DFT results

BiCuOSe (space group P4/nmm) was studied in revPBE, where its longitudinal elastic wave velocity equals 3.52 km s⁻¹, its shear wave velocity equals 1.76 km s⁻¹ and its Debye temp. equals 220 K. Experimentally, it has a longitudinal speed of sound of 3290 m/s, a transverse speed of sound of 1900 m/s and a Debye temperature of 243 K (298 K, from elastic constants).

LuAu2 (space group I4/mmm) was studied in HSE, where its average volume per atom equals 20.0 Å^3/atom.

Within B3LYP, pyrophanite (MnTiO3) (space group R-3) (remark: the highest of several in any direction) is found to have a zone-centre longitudinal optic mode frequency of 749 cm-1.

Tb3Fe5O12 garnet was studied in r2SCAN+rVV10 (remark: 4f moments left out), where its net spin moment equals 0.25 μB per atom. In experiments on Tb3Fe5O12 (Ia-3d), the saturation moment per atom is 0.91 μB (garnet, 0 K).

Within r2SCAN+rVV10, half-Heusler ZrCoSb is found to have a lattice parameter a of 6.047 Å. Experiment gives ZrCoSb (F-43m) a = 6.068 Å (half-Heusler).

corundum-type V2O3 (space group R-3c) was studied in RPBE, where its lattice parameter a equals 4.956 Å and its lattice constant c equals 14.365 Å. Measurements on it find a = 4.954 Å (corundum, X-ray diffraction).

LiAlSi2O6 (space group C2/c) was studied in HSE, where its bulk modulus B_0 equals 144 GPa. Experiment gives it a bulk modulus of 144 GPa (spodumene HT-C2/c).

Within revPBE+D3, PbBrF (space group P4/nmm) is found to have a bulk modulus B_0 of 45 GPa.

LaIr3 (space group R-3m) was studied in RPBE, where its lattice parameter a equals 5.443 Å and its lattice constant c equals 26.834 Å. Experiment gives it a = 5.32, c = 26.34 Å (rhombohedral PuNi3 type, hexagonal setting, diffraction).

Within r²SCAN, colquiriite-type LiSrAlF6 is found to have an enthalpy of formation of -3.87 eV atom⁻¹.

Within PBE+D3, benitoite (BaTiSi3O9) is found to have a bulk modulus B_0 of 113 GPa. Measurements on BaTiSi3O9 (P-6c2) find a bulk modulus of 117.9 GPa (benitoite, low-pressure hexagonal, single crystal, single-crystal X-ray diffraction compression).

Cs2AgBiBr6 (space group Fm-3m) was studied in PBE0, where its computed band gap E_g equals 2.82 eV. Measurements on Cs2AgBiBr6 (Fm-3m) find a band gap of 1.79 eV (single crystal, 300 K, diffuse reflectance).

rhodochrosite (MnCO3) (space group R-3c) was studied in r2SCAN+U, where its enthalpy of formation equals -1.85 eV atom⁻¹. In experiments on it, the formation enthalpy is -894.1 kJ/mol (hexagonal).

beta-LiAl was studied in RPBE, where its lattice parameter a equals 6.414 Å. As measured, it has a = 6.38 Å (δ (B32)).

Within PET-OMat, Reuss's bound at 300 K, on a structure that the potential relaxed and DFT didn't, O'3-NaNiO2 is found to have a bulk modulus B_0 of 87 GPa. In the lab, NaNiO2 (C2/m) shows a bulk modulus of 119.6 GPa (monoclinic Jahn-Teller distorted layered, 290 K, high-pressure neutron powder diffraction).

chalcopyrite ZnSnP2 (space group I-42d) was studied in revPBE+D3, where its electronic dielectric constant equals 11.6. As measured, ZnSnP2 (I-42d) has an electronic permittivity of 8.08 (chalcopyrite, 300 K).

NdIr2 (space group Fd-3m) was studied in RPBE, where its enthalpy of formation equals -0.68 eV atom⁻¹. Experiment gives it a formation enthalpy of -203 kJ/mol, or -0.701 eV per atom (give or take 0.016, by direct synthesis calorimetry).

Within HSEsol, KTaO3 (space group Pm-3m) (remark: of the electrons alone, at long wavelengths) is found to have a refractive index of 2.14 and a linear birefringence of 0.000. When it is measured, the refractive index is 2.24 (cubic perovskite, at 633 nm, 298 K).

cadmium ferrite (CdFe2O4) was studied in LAK, where its computed band gap E_g equals 1.87 eV. In the lab, CdFe2O4 (Fd-3m) shows a band gap of 2.3 eV.

Within AM05, AlB2-type HfB2 is found to have an average volume per atom of 9.7 Å^3/atom. Experiment gives it a volume of 9.90 Å³/atom (diffraction).

Within HSE06+D3, matlockite-type BiOBr (remark: without LO-TO splitting) is found to have an ω_max(Γ) of 485 cm-1.

Within PET-OMat (a learned potential that was trained on PBE), at its own relaxed structure and not DFT's, β-PbO2 is found to have an average volume per atom of 14.8 Å^3/atom. In experiments on it, the volume is 13.87 Å³/atom (diffraction).

Within MS2, Bi4Si3O12 (space group I-43d) is found to have an elastic stiffness c33 of 141 GPa, an elastic stiffness c44 of 52.0 GPa and an elastic stiffness c66 of 52.0 GPa.

hexagonal YAlO3 was studied in HSEsol, where its lattice parameter a equals 3.431 Å and its lattice constant c equals 11.255 Å. As measured, it has a = 3.68, c = 10.52 Å ((1,0)-type).